DFT results

PET-OMat-S (machine-learned potential) predicts that rock-salt LaN (space group Fm-3m) has a polycrystalline shear modulus in the Voigt-Reuss-Hill approximation of 65.05 GPa, a Hill-averaged Young's modulus of 164.9 GPa, a second-order elastic constant C11 of 201.3 GPa, a second-order elastic constant C12 of 76.51 GPa and a second-order elastic constant C44 of 66.89 GPa.
MACE-MPA-0 (machine-learned potential) predicts that RuCr2PdP4 (space group P-3m1) has a polycrystalline shear modulus in the Voigt-Reuss-Hill approximation of 54.92 GPa, a Hill-averaged Young's modulus of 148.9 GPa, a second-order elastic constant C11 of 210.3 GPa, a second-order elastic constant C12 of 151.1 GPa, a second-order elastic constant C13 of 139.2 GPa and a second-order elastic constant C33 of 278.6 GPa.
PET-MAD-S 1.6+D3(BJ) (machine-learned potential) predicts that HgMg4Te5 (space group Imm2) has a polycrystalline shear modulus in the Voigt-Reuss-Hill approximation of 12.10 GPa, a Hill-averaged Young's modulus of 32.75 GPa, a Poisson's ratio (Hill) of 0.354, a polycrystalline longitudinal sound velocity of 3.389 km s⁻¹, a polycrystalline shear wave velocity of 1.613 km s⁻¹ and a Debye temperature ΘD from the average sound velocity of 167.7 K.
PET-OMat-S (machine-learned potential) predicts that WSiC2 (space group P63mc) has a polycrystalline shear modulus in the Voigt-Reuss-Hill approximation of 88.16 GPa, a Hill-averaged Young's modulus of 232.8 GPa, a second-order elastic constant C11 of 346.1 GPa, a second-order elastic constant C12 of 200.7 GPa, a second-order elastic constant C13 of 91.91 GPa and a second-order elastic constant C33 of 480.7 GPa.
MACE-MPA-0+D3(BJ) (machine-learned potential) gives Al2YScO6 (space group P-3m1) a polycrystalline shear modulus in the Voigt-Reuss-Hill approximation of 88.48 GPa, a Hill-averaged Young's modulus of 228.3 GPa, a second-order elastic constant C11 of 264.2 GPa, a second-order elastic constant C12 of 130.7 GPa, a second-order elastic constant C13 of 142.9 GPa and a second-order elastic constant C33 of 272.7 GPa.
r²SCAN predicts that BaSrZr2O6 (space group P4/mmm) has a polycrystalline shear modulus in the Voigt-Reuss-Hill approximation of 98.29 GPa, a Hill-averaged Young's modulus of 246.0 GPa, a second-order elastic constant C11 of 331.2 GPa, a second-order elastic constant C12 of 83.05 GPa and a second-order elastic constant C13 of 81.20 GPa.
GFN1-xTB (tight binding) predicts that MoW2NbSe8 (space group Pmm2) has a polycrystalline shear modulus in the Voigt-Reuss-Hill approximation of 29.71 GPa and a Hill-averaged Young's modulus of 74.84 GPa.
GGA-PBEsol gives MgSiO3 (space group Imm2) (relaxed from the Imm2 structure) a polycrystalline shear modulus in the Voigt-Reuss-Hill approximation of 93.99 GPa, a Hill-averaged Young's modulus of 245.3 GPa, a Poisson's ratio (Hill) of 0.305, a polycrystalline longitudinal sound velocity of 9.330 km s⁻¹ and a polycrystalline shear wave velocity of 4.939 km s⁻¹. When MgSiO3 (Pnma) is measured, the transverse speed of sound is 6.49 km/s (polycrystal, Brillouin scattering). When MgSiO3 (bridgmanite, Pnma) is measured, the longitudinal speed of sound is 10.94 km/s. When MgSiO3 (enstatite, Pbca) is measured, the Poisson's ratio is 0.22. When MgSiO3 (perovskite, Pnma) is measured, the shear modulus is 184.2 GPa (298 K, Voigt-Reuss-Hill average). When MgSiO3 (phase not stated) is measured, the Young's modulus is 90 GPa (ceramic).
SevenNet-l3i5 (machine-learned potential) predicts that Cu (space group Fm-3m) has a polycrystalline shear modulus in the Voigt-Reuss-Hill approximation of 40.25 GPa, a Hill-averaged Young's modulus of 111.1 GPa, a second-order elastic constant C11 of 182.5 GPa, a second-order elastic constant C12 of 141.7 GPa and a second-order elastic constant C44 of 63.25 GPa. As measured, it has a shear modulus of 46 GPa (99.90% pure), a Young's modulus of 129.8 GPa (fcc), a C11 of 170 GPa (single crystal, 300 K, ultrasonic pulse-echo), a C12 of 121.4 GPa (cubic, single crystal, 298 K) and a C44 of 75.4 GPa (cubic, single crystal, 298 K).
SevenNet-l3i5 (machine-learned potential) gives YScGaN3 (space group P3m1) a polycrystalline shear modulus in the Voigt-Reuss-Hill approximation of 74.61 GPa, a Hill-averaged Young's modulus of 197.5 GPa, a second-order elastic constant C11 of 305.5 GPa, a second-order elastic constant C12 of 145.4 GPa, a second-order elastic constant C13 of 108.9 GPa and a second-order elastic constant C33 of 342.1 GPa.
MACE-MPA-0 (machine-learned potential) gives Ga2Ag2TaSc (space group Pmc2_1) a polycrystalline shear modulus in the Voigt-Reuss-Hill approximation of 39.23 GPa, a Hill-averaged Young's modulus of 105.9 GPa, a Poisson's ratio (Hill) of 0.350, a polycrystalline longitudinal sound velocity of 4.337 km s⁻¹, a polycrystalline shear wave velocity of 2.082 km s⁻¹ and a Debye temperature ΘD from the average sound velocity of 267.1 K.
MACE-MPA-0 (machine-learned potential) gives FeRuBi2O6 (space group R3) a polycrystalline shear modulus in the Voigt-Reuss-Hill approximation of 39.77 GPa, a Hill-averaged Young's modulus of 105.5 GPa, a second-order elastic constant C11 of 170.0 GPa, a second-order elastic constant C12 of 99.00 GPa, a second-order elastic constant C13 of 68.89 GPa and a second-order elastic constant C33 of 122.6 GPa.
r²SCAN gives wurtzite GaAs a polycrystalline shear modulus in the Voigt-Reuss-Hill approximation of 47.14 GPa, a Hill-averaged Young's modulus of 116.1 GPa, an E − EZB of 11.38 meV/atom, a Poisson's ratio (Hill) of 0.231 and a Vickers hardness (empirical model) of 7.118 GPa. As measured, GaAs (F-43m) has a shear modulus of 47 GPa (polycrystal, 298 K), a Young's modulus of 117 GPa and a Poisson's ratio of 0.24. As measured, GaAs (phase not stated) has a Knoop hardness of 750 kgf/mm² (single crystal, 25 g indentation load).
PET-MAD-S 1.6 (machine-learned potential) gives Al4Ga3ScN8 (space group Pm) a polycrystalline shear modulus in the Voigt-Reuss-Hill approximation of 101.2 GPa and a Hill-averaged Young's modulus of 257.9 GPa.
MACE-MPA-0+D3(BJ) (machine-learned potential) gives NbAlScLiO6 (space group Pm) a polycrystalline shear modulus in the Voigt-Reuss-Hill approximation of 49.48 GPa, a Hill-averaged Young's modulus of 127.4 GPa, a Poisson's ratio (Hill) of 0.288, a polycrystalline longitudinal sound velocity of 6.789 km s⁻¹, a polycrystalline shear wave velocity of 3.706 km s⁻¹ and a Debye temperature ΘD from the average sound velocity of 532.5 K.
MACE-MPA-0 (machine-learned potential) predicts that CuHgSTe (space group P-4m2) has a polycrystalline shear modulus in the Voigt-Reuss-Hill approximation of 8.03 GPa, a Hill-averaged Young's modulus of 22.79 GPa, a second-order elastic constant C11 of 65.00 GPa, a second-order elastic constant C12 of 30.26 GPa, a second-order elastic constant C13 of 43.03 GPa and a second-order elastic constant C33 of 58.95 GPa.
r²SCAN predicts that InN (space group Fm-3m) (on the lattice of YN) has a polycrystalline shear modulus in the Voigt-Reuss-Hill approximation of 57.68 GPa, a Hill-averaged Young's modulus of 140.8 GPa, a second-order elastic constant C11 of 111.7 GPa, a second-order elastic constant C12 of 70.06 GPa and a second-order elastic constant C44 of 110.7 GPa.
MACE-MPA-0 (machine-learned potential) predicts that TiSrN2 (space group P4/nmm) has a polycrystalline shear modulus in the Voigt-Reuss-Hill approximation of 40.97 GPa, a Hill-averaged Young's modulus of 109.7 GPa, a second-order elastic constant C11 of 152.3 GPa, a second-order elastic constant C12 of 136.3 GPa, a second-order elastic constant C13 of 60.52 GPa and a second-order elastic constant C33 of 203.7 GPa.
SevenNet-l3i5 (machine-learned potential) predicts that RuPdNi2Si4 (space group Pm) (remark: doubtful: it relaxed to a cell whose proportions differ from the given one's by over 8%) has a polycrystalline shear modulus in the Voigt-Reuss-Hill approximation of 46.99 GPa and a Hill-averaged Young's modulus of 128.9 GPa.
PET-MAD-S 1.6 (machine-learned potential) gives CrN (space group P-6m2) a polycrystalline shear modulus in the Voigt-Reuss-Hill approximation of 158.7 GPa, a Hill-averaged Young's modulus of 397.5 GPa, a second-order elastic constant C11 of 492.0 GPa, a second-order elastic constant C12 of 142.3 GPa, a second-order elastic constant C13 of 122.1 GPa and a second-order elastic constant C33 of 667.9 GPa. In experiments on CrN (Fm-3m), the Young's modulus is 400 GPa (298 K).
MACE-MPA-0 (machine-learned potential) gives GaScY2N4 (space group R-3m) a polycrystalline shear modulus in the Voigt-Reuss-Hill approximation of 87.01 GPa, a Hill-averaged Young's modulus of 223.8 GPa, a second-order elastic constant C11 of 309.3 GPa, a second-order elastic constant C12 of 120.7 GPa, a second-order elastic constant C13 of 89.34 GPa and a second-order elastic constant C33 of 354.5 GPa.
SevenNet-0 (machine-learned potential) gives Co8WTaTi2 (space group R3m) a polycrystalline shear modulus in the Voigt-Reuss-Hill approximation of 61.06 GPa, a Hill-averaged Young's modulus of 167.2 GPa, a second-order elastic constant C11 of 300.9 GPa, a second-order elastic constant C12 of 169.7 GPa, a second-order elastic constant C13 of 163.5 GPa and a second-order elastic constant C33 of 315.9 GPa.
PET-MAD-S 1.6 (machine-learned potential) predicts that PbSi3CGe3 (space group Cm) has a polycrystalline shear modulus in the Voigt-Reuss-Hill approximation of 51.66 GPa and a Hill-averaged Young's modulus of 129.1 GPa.
MACE-MPA-0 (machine-learned potential) gives AgLi3 (space group Fm-3m) a polycrystalline shear modulus in the Voigt-Reuss-Hill approximation of 7.09 GPa, a Hill-averaged Young's modulus of 19.09 GPa, a second-order elastic constant C11 of 21.75 GPa, a second-order elastic constant C12 of 20.04 GPa, a second-order elastic constant C44 of 19.72 GPa and a Poisson's ratio (Hill) of 0.346.